Simulation summary

[r²SCANh] zinc-blende AlN (remark: without LO-TO splitting): highest-frequency Γ mode without LO–TO splitting = 670 cm^-1 [measured: AlN (F-43m): highest zone-centre phonon = 646 cm⁻¹ (film, infrared spectroscopic ellipsometry)]
[revTPSS] PbSiO3 (space group P2/c): formation enthalpy = -2.18 eV per atom [measured: formation enthalpy = -273.83 kcal/mol (alamosite)]
[HSE06] H-phase AlTi₂C (remark: the same as without the splitting, since it is a metal in HSE06): highest phonon frequency as q → 0 including the nonanalytic term = 670 cm^-1
[optB88-vdW] perovskite CoRbF₃ (remark: the highest polar mode's): frequency of the q = 0 transverse optical mode = 367 cm^-1
[vdW-DF-cx] MnBr2 (space group P-3m1): m_spin(Mn) = 4.37 Bohr magnetons [measured: ordered moment = 5 μB (CdI2 type, for Mn)]
[PET-OMATPES (a learned potential that was trained on r²SCAN), at its own relaxed structure and not DFT's] rock-salt NaCl (space group Fm-3m): cell volume per atom = 21.8 Å³ per atom [measured: volume = 22.43 Å³/atom (diffraction)]
[B3LYP] ThBa₃Se₇ (space group Imm2), based on the r²SCAN-rVV10 crystal structure: calculated E_gap = 2.16 eV
[r²SCAN0] Nb2CAs MAX phase (space group P63/mmc): cell volume per atom = 14.1 Å³ per atom
[r²SCANh] columbite Nb₂NiO₆: lattice constant a = 14.033 Å, lattice constant b = 5.678 Å, unit cell dimension c = 5.004 Å [measured: a = 14.023, b = 5.677, c = 5.018 Å (columbite, orthorhombic, 300 K, Pbcn setting, powder XRD, on the paper's own axes)]
[PBE+D3] Al₂MgO₄ spinel (space group Fd3̄m) (remark: the highest polar mode's): frequency of the q = 0 transverse optical mode = 663 cm^-1
[HSE06+D3] zinc-blende BeS: calculated E_gap = 3.98 eV [measured: band gap = 5.5 eV]
[r²SCAN+D3] orthorhombic AlGdO₃: calculated min. direct gap = 4.88 eV [measured: optical gap = 7.08 eV (host exciton energy)]
[HSE06+D3] tolbachite (CuCl₂) (space group C2/m): formation enthalpy = -0.73 eV per atom [measured: formation enthalpy = -220.1 kJ/mol (298 K)]
[B3LYP] Cs₂CO₃ (space group P2₁/c) (remark: it relaxed far from the starting structure): calculated E_gap = 4.84 eV
[revPBE+D3] paratellurite (TeO₂): static dielectric constant = 26.0 [measured: static permittivity = 23.44 (single crystal)]
[G0W0@PBE] PbTlI₃ (space group Cmcm), based on the r²SCAN-rVV10 crystal structure: calculated E_gap = 3.13 eV [measured: band gap = 2.3 eV (indirect)]
[rev-vdW-DF2] Cs₂In₂Te₆O₁₆ (space group P1̄): cell volume per atom = 18.0 Å³ per atom [measured: volume = 17.95 Å³/atom (298 K, diffraction)]
[rev-vdW-DF2] Zr2Co (space group I4/mcm): total magnetic moment per atom = 0.00 μ_B/atom
[revPBE+D3] KClO₄ (space group Pnma): optical dielectric constant = 2.18
[MS2] NiLaC₂ (space group Amm2): cell volume per atom = 13.7 Å³ per atom
[vdW-DF-cx] ThSi2-type BaGe₂ (space group I4₁/amd): lattice constant a = 4.721 Å, unit cell dimension c = 14.672 Å [measured: a = 4.769, c = 14.737 Å]
[r²SCAN+rVV10] hP12-WB₂ (space group P6₃/mmc): lattice constant a = 3.005 Å, unit cell dimension c = 13.956 Å [measured: a = 2.984, c = 13.886 Å (polycrystal, powder XRD)]
[BLYP] Co2MnSn (space group Fm-3m): lattice constant a = 6.083 Å [measured: a = 6.003 Å (Cu2MnAl type)]
[HSE06] Cs2AgF4 (space group Cmce): m_spin(Ag) = 0.60 Bohr magnetons